Calculated properties

At the DFT-PBE level, Rb4TiPtBr12 [P-3m1] (remark: doubtful: it includes the strain energy of another functional's geometry) shows an energy of formation of -1.30 eV per atom.

According to DFT-PBE, pyrochlore La2Ti2O7 [Fd-3m] (+3% uniaxial strain along [110]) has a calculated band gap of 2.69 eV. In the lab, unstrained La2Ti2O7 (monoclinic perovskite, P21) shows a band gap of 3.8 eV.

According to DFT-PBEsol, tetragonal Ti2Ag [I4/mmm] (3 GPa) has a density of states within about 0.2 eV of the Fermi level of 0.727 states/eV per atom and a mean Fermi velocity of 3.277 10⁵ m/s.

According to DFT-PBE, trigonal ScInN2 [P3m1] has a density of 5.097 g/cm³, a mean distance to the nearest neighbour of 2.132 Å, a lattice constant a of 3.565 Å, a lattice constant c of 5.558 Å and a mean distance from the In site to its 4 nearest neighbours of 2.183 Å.

According to DFT-PBE, CoAl2 [P-3m1] has a volume of 13.7 Å³ per atom.

According to PET-MAD-S 1.6+D3(BJ) (machine-learned potential), Mg2STe [P3m1] has a volume of 27.2 Å³ per atom.

At the DFT-r2SCAN level, monoclinic TiRuIr2Si8 [P2/m] (4 GPa) shows a lattice constant a of 6.311 Å, a lattice constant b of 3.815 Å, a lattice constant c of 7.762 Å, a density of 6.966 g/cm³, a mean distance to the nearest neighbour of 2.452 Å and a mean distance from the Ir site to its 8 nearest neighbours of 2.447 Å.

At the DFT-PBEsol level, rhombohedral SnZrO3 [R3m] (biaxially strained by -1% in the (0001) plane) shows a lattice constant a of 5.826 Å, a lattice constant c of 7.318 Å, a density of 5.974 g/cm³, a mean distance to the nearest neighbour of 2.058 Å, a shortest distance from O to its first shell of neighbours of 2.015 Å and a longest distance from O to its first shell of neighbours of 2.229 Å.

According to DFT-PBEsol, cubic Pb2ZrRuO6 [Fm-3m] has a density of 8.978 g/cm³, a mean distance to the nearest neighbour of 2.144 Å, a lattice constant a of 8.041 Å and a mean distance from the Pb site to its 12 nearest neighbours of 2.843 Å.

According to PET-OMat-S (machine-learned potential), cubic Ru3Ge [Pm-3m] (remark: without LO-TO splitting) has a top optical phonon of 210 cm⁻¹.

At the r²SCAN+rVV10 level, Mn2STe [Pm] (+1.5% uniaxial strain along [100]) shows a largest spin moment on one atom of 4.085 μB.

At the MACE-MPA-0 (machine-learned potential) level, trigonal Al3As2Sb [P3m1] shows a shear modulus (Hill average) of 29.27 GPa, a Young's modulus (Hill average) of 76.67 GPa, an elastic constant C11 of 111.2 GPa, an elastic constant C12 of 45.43 GPa, an elastic constant C13 of 41.94 GPa and an elastic constant C33 of 123.8 GPa.

At the MACE-MPA-0 (machine-learned potential) level, tetragonal Ni6MgAlC2 [P4/mmm] (remark: without LO-TO splitting) shows a top optical phonon of 597 cm⁻¹.

According to DFT (LDA), monoclinic VSnS3Se [P2_1/m] has a net moment of 0.12 μB per atom.

At the PET-OMAD-S (machine-learned potential) level, soda niter (NaNO3) (biaxially strained by -2.4% in the (0001) plane) shows a volume of 12.2 Å³ per atom. As measured, unstrained NaNO3 (R-3c) has a volume of 12.48 Å³/atom (293 K, diffraction).

At the DFT-r2SCAN level, orthorhombic Mn2SeSO8 [Amm2] (magnetic ordering: ferromagnetic) shows a volume of 12.6 Å³ per atom.